First-principles data

With DFT (LDA), we obtain for Tl4Ta2S11 (P-1) a formation energy per atom of -0.57 eV/atom. Calculations on Sr(NO3)2 (Pa-3) with DFT-PBEsol yield a formation energy per atom of -1.23 eV/atom. Measurements on it find a formation enthalpy of -975.9 kJ/mol (298 K). With rev-vdW-DF2, we obtain for γ-TiAl a formation energy per atom of -0.41 eV/atom. In the lab, it shows a formation enthalpy of -72.7 kJ/mol. With RPBE, we obtain for Nb3Ir (Pm-3n) a formation energy per atom of -0.44 eV/atom. With RPBE, we obtain for Pd2In3 (P-3m1) a formation energy per atom of -0.44 eV/atom. Experimentally, it has a formation enthalpy of -276.1 kJ/mol (powder, 320 K, tin solution calorimetry). Calculations on NdIr2 (Fd-3m) with revPBE yield a formation energy per atom of -0.68 eV/atom. Measurements on NdIr2 (Fd-3m) find a formation enthalpy of -0.701 eV per atom (give or take 0.016, by direct synthesis calorimetry). Calculations on chalcopyrite CdSiAs2 with DFT-PBE yield a formation energy per atom of -0.13 eV/atom. As measured, it has a formation enthalpy of -74.5 kJ/mol. Calculations on Rb4Ge(P2Se6)2 (Pca21) with DFT-PBE yield a formation energy per atom of -0.56 eV/atom.